hybrid DFT (HSE06) gives MoMgSrRaO6 (F-43m, #216) a Poisson's ratio (Hill average) of 0.257, a longitudinal speed of sound in a polycrystal of 5.931 km/s, a transverse speed of sound in a polycrystal of 3.391 km/s and an elastic Debye temperature of 476.4 K.
DFT-PBEsol predicts that Cu2HfSc (I4/mmm, #139) has a Poisson's ratio (Hill average) of 0.352, a longitudinal speed of sound in a polycrystal of 4.410 km/s, a transverse speed of sound in a polycrystal of 2.109 km/s and an elastic Debye temperature of 277.9 K.
DFT-PBEsol predicts that RbCsSe (F-43m, #216) has a Poisson's ratio (Hill average) of 0.325, a longitudinal speed of sound in a polycrystal of 2.461 km/s, a transverse speed of sound in a polycrystal of 1.253 km/s and an elastic Debye temperature of 117.5 K.
DFT-PBEsol gives Zr3HfC (Pm-3m, #221) a Poisson's ratio (Hill average) of 0.301, a longitudinal speed of sound in a polycrystal of 5.247 km/s, a transverse speed of sound in a polycrystal of 2.799 km/s and an elastic Debye temperature of 348.8 K.
hybrid DFT (HSE06) predicts that Mo2Ta (Fd-3m, #227) has a Poisson's ratio (Hill average) of 0.380, a longitudinal speed of sound in a polycrystal of 5.312 km/s, a transverse speed of sound in a polycrystal of 2.336 km/s and an elastic Debye temperature of 306.7 K.
DFT-PBEsol predicts that ZrSc2N2 (R-3m, #166) has a Poisson's ratio (Hill average) of 0.345.
DFT-PBEsol gives RuBa2LiO6 (Fm-3m, #225) a Poisson's ratio (Hill average) of 0.281, a longitudinal speed of sound in a polycrystal of 5.113 km/s, a transverse speed of sound in a polycrystal of 2.824 km/s and an elastic Debye temperature of 401.5 K.
DFT-PBEsol gives PtIrMoTa (Pmmm, #47) a Poisson's ratio (Hill average) of 0.268, a longitudinal speed of sound in a polycrystal of 5.400 km/s, a transverse speed of sound in a polycrystal of 3.039 km/s and an elastic Debye temperature of 406.7 K.
DFT-PBEsol gives RhKO2 (Fd-3m, #227) a Poisson's ratio (Hill average) of 0.257, a longitudinal speed of sound in a polycrystal of 6.596 km/s, a transverse speed of sound in a polycrystal of 3.772 km/s and an elastic Debye temperature of 543.0 K.
BEEF-vdW gives Ir7Mo (Fm-3m, #225) a Poisson's ratio (Hill average) of 0.234, a longitudinal speed of sound in a polycrystal of 5.439 km/s, a transverse speed of sound in a polycrystal of 3.204 km/s and an elastic Debye temperature of 431.4 K.
DFT (LDA) gives LiZnAs (lithium zinc arsenide) (F-43m, #216) (at the lattice parameters of LiZnP) a Poisson's ratio (Hill average) of 0.268, a longitudinal speed of sound in a polycrystal of 5.679 km/s, a transverse speed of sound in a polycrystal of 3.197 km/s and an elastic Debye temperature of 432.2 K.
DFT-PBEsol predicts that γ-copper monoiodide (under 2 GPa) has a Poisson's ratio (Hill average) of 0.380, a longitudinal speed of sound in a polycrystal of 3.619 km/s, a transverse speed of sound in a polycrystal of 1.595 km/s and an elastic Debye temperature of 183.1 K. Experiment gives CuI (zincblende, F-43m) at ambient pressure a longitudinal speed of sound of 2.797 km/s (single crystal, 300 K, Hill average of single-crystal constants, ultrasonic pulse) and a Debye temperature of 181 K.
DFT-PBEsol gives cubic perovskite magnesium metastannate a Poisson's ratio (Hill average) of 0.307, a longitudinal speed of sound in a polycrystal of 7.278 km/s, a transverse speed of sound in a polycrystal of 3.837 km/s and an elastic Debye temperature of 547.6 K.
HSEsol gives Ni2Mo (Fd-3m, #227) a Poisson's ratio (Hill average) of 0.269, a longitudinal speed of sound in a polycrystal of 6.976 km/s, a transverse speed of sound in a polycrystal of 3.924 km/s and an elastic Debye temperature of 575.0 K.
DFT-PBEsol gives TaZr2Mg (Cmmm, #65) a Poisson's ratio (Hill average) of 0.323, a longitudinal speed of sound in a polycrystal of 4.148 km/s, a transverse speed of sound in a polycrystal of 2.119 km/s and an elastic Debye temperature of 257.0 K.
DFT-PBEsol gives AuLiTe (F-43m, #216) a Poisson's ratio (Hill average) of 0.359, a longitudinal speed of sound in a polycrystal of 3.255 km/s, a transverse speed of sound in a polycrystal of 1.528 km/s and an elastic Debye temperature of 183.0 K.
DFT-PBEsol predicts that BaCaAu2Ag2 (P-3m1) has a Poisson's ratio (Hill average) of 0.336, a longitudinal speed of sound in a polycrystal of 3.058 km/s, a transverse speed of sound in a polycrystal of 1.520 km/s and an elastic Debye temperature of 174.4 K.
DFT-PBEsol gives InY2CaC (P4/mmm, #123) a Poisson's ratio (Hill average) of 0.221, a longitudinal speed of sound in a polycrystal of 5.173 km/s, a transverse speed of sound in a polycrystal of 3.097 km/s and an elastic Debye temperature of 355.5 K.
DFT-PBEsol gives ScMgLa2 (Pmm2) a Poisson's ratio (Hill average) of 0.270, a longitudinal speed of sound in a polycrystal of 3.424 km/s, a transverse speed of sound in a polycrystal of 1.923 km/s and an elastic Debye temperature of 209.2 K.
PET-OMAD-S (machine-learned potential) predicts that MgAgSb (magnesium silver antimonide) (F-43m, #216) has a Poisson's ratio (Hill average) of 0.387, a longitudinal speed of sound in a polycrystal of 3.628 km/s, a transverse speed of sound in a polycrystal of 1.558 km/s and an elastic Debye temperature of 185.5 K. In the lab, MgAgSb (I-4c2) shows a transverse speed of sound of 1.715 km/s. In the lab, MgAgSb (phase not stated) shows a longitudinal speed of sound of 3708 m/s (polycrystal).
DFT-PBEsol gives WRh2Cu (Pmmm) a Poisson's ratio (Hill average) of 0.304, a longitudinal speed of sound in a polycrystal of 5.633 km/s, a transverse speed of sound in a polycrystal of 2.988 km/s and an elastic Debye temperature of 417.3 K.
DFT-PBEsol predicts that Sc4NO3 (Pm-3m, #221) has a Poisson's ratio (Hill average) of 0.218, a longitudinal speed of sound in a polycrystal of 9.142 km/s, a transverse speed of sound in a polycrystal of 5.488 km/s and an elastic Debye temperature of 817.4 K.
DFT-PBEsol predicts that MoPdNi4 (F-43m) has a Poisson's ratio (Hill average) of 0.298, a longitudinal speed of sound in a polycrystal of 6.298 km/s, a transverse speed of sound in a polycrystal of 3.377 km/s and an elastic Debye temperature of 494.8 K.
DFT-PBEsol gives IrCu2Ti (Pmm2, #25) a Poisson's ratio (Hill average) of 0.324, a longitudinal speed of sound in a polycrystal of 5.097 km/s, a transverse speed of sound in a polycrystal of 2.602 km/s and an elastic Debye temperature of 367.4 K.
DFT-PBEsol gives half-Heusler IrNbGe a Poisson's ratio (Hill average) of 0.329, a longitudinal speed of sound in a polycrystal of 5.297 km/s, a transverse speed of sound in a polycrystal of 2.672 km/s and an elastic Debye temperature of 342.7 K.
DFT (LDA) predicts that CoKCs2H6 (Fm-3m, #225) has a Poisson's ratio (Hill average) of 0.279, a longitudinal speed of sound in a polycrystal of 3.415 km/s, a transverse speed of sound in a polycrystal of 1.892 km/s and an elastic Debye temperature of 255.7 K.
DFT-PBEsol gives MgMnIn2F6 (Fm-3m, #225) a Poisson's ratio (Hill average) of 0.347, a longitudinal speed of sound in a polycrystal of 4.688 km/s, a transverse speed of sound in a polycrystal of 2.269 km/s and an elastic Debye temperature of 313.9 K.
DFT-PBEsol predicts that VCoGe (F-43m) has a Poisson's ratio (Hill average) of 0.291, a longitudinal speed of sound in a polycrystal of 6.561 km/s, a transverse speed of sound in a polycrystal of 3.564 km/s and an elastic Debye temperature of 497.6 K.
DFT-PBEsol predicts that ordered Zr0.5Hf0.5GeSb (P4mm, #99) has a Poisson's ratio (Hill average) of 0.197, a longitudinal speed of sound in a polycrystal of 4.991 km/s, a transverse speed of sound in a polycrystal of 3.066 km/s and an elastic Debye temperature of 368.8 K.
AM05 predicts that GaBeB (F-43m, #216) has a Poisson's ratio (Hill average) of 0.191, a longitudinal speed of sound in a polycrystal of 7.815 km/s, a transverse speed of sound in a polycrystal of 4.829 km/s and an elastic Debye temperature of 732.1 K.
DFT (r2SCAN) gives half-Heusler ScNiSb (F-43m) a Poisson's ratio (Hill average) of 0.231, a longitudinal speed of sound in a polycrystal of 5.620 km/s, a transverse speed of sound in a polycrystal of 3.324 km/s and an elastic Debye temperature of 412.6 K.
PET-OMAD-S (machine-learned potential) gives CsCl-type IrAl a Poisson's ratio (Hill average) of 0.285, a longitudinal speed of sound in a polycrystal of 5.271 km/s, a transverse speed of sound in a polycrystal of 2.888 km/s and an elastic Debye temperature of 404.1 K.